Calculated properties

body-centered cubic Nb by DFT (r2SCAN) => V/N 18.3 Å³/atom; vs observed: volume = 18.56 Å³/atom (diffraction)